First-principles data

crystal; space group; system; theory; remark; result; expt.
GaNaGeO4; Pna21; (210) surface plane; r2SCAN; -; surface energy γ 1.0 J m⁻²; -
Ti2LaNaO6; C2/m; -; DD-RSH-CAM with spin-orbit coupling; -; calculated band gap 4.7 eV; -
CaThB4C2; R-3m; -; r2SCAN; -; formation energy per atom -0.4 eV per atom; -
A15 PtNb3; Pm-3n; -; r2SCAN; -; formation energy per atom -0.5 eV per atom; -
TaAlN2; P3m1; -; r2SCAN; -; "ρ 9.24 g/cm3; signed distance to the hull of all other phases (positive above) 177 meV/atom; energy of cohesion 6.60 eV per atom; N(E_F) 0.29 per eV per atom"; -
Sn7GeW8O33; P1; -; r²SCAN+U; -; cell volume per atom 13 Å3/atom; -
Mn2CoO6; P-31m; -; r²SCAN+U+rVV10; -; "maximum atomic magnetic moment μ_max 2.68 μB; magnetic polarization J 0.88 T; energy of the lowest non-ferromagnetic order relative to the ferromagnetic state 1 meV per magnetic atom"; -
Sr32Se31; Pm-3m; -; r2SCAN; -; cell volume per atom 31 Å3/atom; -
Nb3AsS6; P6322; -; r2SCAN; -; "ρ 4.77 g/cm3; energy of cohesion 5.03 eV per atom; N(E_F) 0.054 per eV per atom"; -
Sn2Ni3Mn2; P-4m2; -; r2SCAN; -; bulk modulus B_0 129 GPa; -
chalcopyrite InCuS2; -; (110) surface plane; r²SCAN+rVV10; -; surface energy γ 0.7 J m⁻²; -
Sc8Ag4Ga3Sn; Pm-3m; (321) surface; r2SCAN; -; surface energy γ 1.4 J m⁻²; -
TiAlAcSrO6; P4/nmm; (102) surface plane; r2SCAN; -; surface energy γ 1.4 J m⁻²; -
InHf2ZrS6; P-31m; -; a search for other structures (r²SCAN+rVV10, from learned potentials' guesses); -; energy of the lowest competing structure found in a search relative to this crystal -18 meV/atom; -
Ga8SbAs7; F-43m; -; r2SCAN; -; "ρ 5.33 g/cm3; signed distance to the hull of all other phases (positive above) 18 meV/atom; energy of cohesion 3.23 eV per atom"; -
AlYCaO4; Cmc21; -; HSE06; -; total magnetic moment per atom 0.0 μB/atom; -
Sn3Sc4O12; P-1; -; r2SCAN; -; cell volume per atom 12 Å3/atom; -
In4Hf9N6; P-6m2; -; r2SCAN; -; "shear modulus 103 GPa; E 256 GPa"; -
In3La7O2; Cmmm; -; r2SCAN; -; bulk modulus B_0 59 GPa; -
Y3NiPd; R3; -; r2SCAN; -; "ρ 6.09 g/cm3; signed distance to the hull of all other phases (positive above) 30 meV/atom; energy of cohesion 4.72 eV per atom; N(E_F) 1.04 per eV per atom"; -
CuLa2CsSe4; Cmcm; -; HSE06; -; calculated band gap 1.9 eV; -
W5Ti2N8; Cmmm; -; LDA; -; "ρ 11.03 g/cm3; signed distance to the hull of all other phases (positive above) 380 meV/atom; N(E_F) 0.40 per eV per atom"; -
Ag2SrGeS4; I-42m; -; r2SCAN; -; "ρ 4.64 g/cm3; signed distance to the hull of all other phases (positive above) -21 meV/atom; energy of cohesion 3.77 eV per atom"; density 4.688 g/cm³ (tetragonal, calculated from X-ray cell)
Th2PO2; P-3m1; -; PBEsol; -; "ρ 9.57 g/cm3; signed distance to the hull of all other phases (positive above) 33 meV/atom; N(E_F) 0.24 per eV per atom"; -
TiO2; I4/mmm; -; HSE06; -; cell volume per atom 17 Å3/atom; TiO2 (P42/mnm): volume 10.39 Å³/atom (300 K, diffraction)
La2ZnO4; P42/ncm; -; r2SCAN; -; high-frequency dielectric constant ε_∞ (r2SCAN) 4.69; -
W3TeS5; R3m; (0001) surface plane; r2SCAN; may be polar; surface energy γ 0.0 J m⁻²; -
YHfPd6; R-3m; (02-21) surface; r2SCAN; -; surface energy γ 1.8 J m⁻²; -
K3DySc2O6; P63/mcm; -; HSE06; 4f levels left out; calculated band gap 5.5 eV; -
Ga3Ni20B6; Fm-3m; (100) surface plane, spin-unpolarized; r2SCAN; -; workfunction 4.8 eV; -
Zn15CaS16; P3m1; -; r²SCANh; -; cell volume per atom 20 Å3/atom; -
Rh5Cu3Ga11; R3m; -; r2SCAN; -; "ρ 8.65 g/cm3; signed distance to the hull of all other phases (positive above) 23 meV/atom; energy of cohesion 4.14 eV per atom; N(E_F) 0.21 per eV per atom"; -